## tetragonal V2GdLaO6 (space group P4/mmm, tetragonal)
SevenNet-0 (machine-learned potential) results
remark: not the ground state
mean atomic volume: 12 Å³ per atom

## orthorhombic NbAg3Se4 (space group Ima2, orthorhombic)
revPBE results
DOS within ~0.4 eV of EF: 0.320 states/eV per atom

## rock-salt caesium chloride (space group Fm-3m, cubic)
PET-OMat-S+D3(BJ) (machine-learned potential) results
mean atomic volume: 42 Å³ per atom
measured: volume 43.24 Å³/atom (diffraction)

## Zn2SSe (space group P-4m2), +3% biaxial strain in the (001) plane
PBE results
E(ε) − E(0): 9.025 meV/atom
average in-plane normal stress (+ tensile, − compressive): 2.238 GPa

## BaTiO3 (space group Amm2), -1% biaxial strain in the (010) plane
PBEsol results
mean atomic volume: 13 Å³ per atom
measured: unstrained BaTiO3 (Amm2): volume 12.87 Å³/atom (diffraction)

## orthorhombic ZrSnSr2O6 (space group Amm2, orthorhombic)
PBE results
density: 5.612 g cm⁻³
average distance from each atom to its closest neighbor: 2.221 Å
lattice parameter along the a axis: 8.243 Å
b-axis lattice constant: 5.876 Å
cell parameter along the c axis: 5.878 Å
mean distance between the tin site and the 6 closest atoms: 2.065 Å

## WC-type molybdenum monophosphide, +2% equibiaxial strain in (10-10)
PBE results
DOS within ~0.2 eV of EF: 0.411 states/eV per atom
avg. Fermi velocity vF: 5.949 10⁵ m/s
E(ε) − E(0): 15.48 meV/atom
average in-plane normal stress (+ tensile, − compressive): 8.498 GPa

## trigonal B3NPAs (space group P3m1, trigonal)
PET-MAD-S 1.6 (machine-learned potential) results
arithmetic mean of the Voigt and Reuss shear moduli: 102.6 GPa
Young's modulus E in the Hill approximation: 260.5 GPa
single-crystal elastic constant C11: 291.3 GPa
single-crystal elastic constant C12: 176.2 GPa
single-crystal elastic constant C13: 66.86 GPa
single-crystal elastic constant C33: 502.5 GPa

## body-centered cubic gold
SevenNet-l3i5 (machine-learned potential) results
mean atomic volume: 18 Å³ per atom
measured: Au (Fm-3m): volume 16.88 Å³/atom (293 K, diffraction)

## trigonal InSc4BN6 (space group P3m1, trigonal)
PBEsol results
mean atomic volume: 13 Å³ per atom

## Cs2AgSbCl6 double perovskite (space group Fm-3m), +5.4% shear strain between [110] and [001]
PBEsol results
static relative permittivity: 13

## trigonal NaGe2 (space group P-3m1, trigonal)
TPSS results
remark: doubtful: it includes the strain energy of another functional's geometry
formation energy per atom: -0.1 eV per atom

## orthorhombic ZnCdSiO4 (space group Imma, orthorhombic)
WC results
remark: doubtful
hole effective mass (harmonic mean over directions): 1.519 m_0

## corrosive sublimate (HgCl2), free-standing 2D crystal
LDA results
remark: without LO-TO splitting
maximum zone-center phonon frequency (no LO-TO splitting): 233 1/cm

## MoVN2 (space group P4/mmm), at 20 GPa
PW91 results
remark: doubtful
DOS within ~0.2 eV of EF: 0.693 states/eV per atom

## orthorhombic CrMoO6 (space group Amm2, orthorhombic), +2.4% equibiaxial strain in (001)
PET-OMAD-S (machine-learned potential) results
E(ε) − E(0): 8.864 meV/atom
average in-plane normal stress (+ tensile, − compressive): 4.366 GPa

## BaCaZr2O6 (space group P4/mmm), on the lattice of SrCaZr2O6
r2SCAN results
remark: doubtful
hole effective mass (harmonic mean over directions): 1.281 m_0

## monoclinic Ge3Hf3N8 (space group Pm, monoclinic)
PET-OMat-S (machine-learned potential) results
formation energy per atom: -0.8 eV per atom

## Sn2SSe3, free-standing 2D crystal
BLYP results
conduction band minimum below the vacuum level: 5.1 eV

## corundum-type dititanium trioxide
r2SCAN results
density: 4.601 g cm⁻³
average distance from each atom to its closest neighbor: 2.015 Å
lattice parameter along the a axis: 5.103 Å
cell parameter along the c axis: 13.80 Å
mean distance between the titanium site and the 3 closest atoms: 2.015 Å
measured: density 4.574 g/cm³ (X-ray), a = 5.158, c = 13.611 Å (corundum, 296 K)

## orthorhombic Ga2Co3Mn3N2 (space group Pmmm, orthorhombic), -3% equibiaxial strain in (100)
PET-OMat-S (machine-learned potential) results
mean atomic volume: 10 Å³ per atom

## hexagonal Pb2KPCl2 (space group P-6m2, hexagonal)
PET-MAD-S 1.6 (machine-learned potential) results
frequency of the lowest Γ-point optical mode (negative values denote imaginary frequencies): 36.32 1/cm

## Al3P2As (space group P3m1), -1.2% uniaxial strain along [0001]
MACE-MPA-0+D3(BJ) (machine-learned potential) results
E(ε) − E(0): 1.310 meV/atom
σ (uniaxial, tension positive): -1.683 GPa

## hexagonal FeMn (space group P-6m2, hexagonal)
r2SCAN results
remark: without LO-TO splitting
maximum zone-center phonon frequency (no LO-TO splitting): 253 1/cm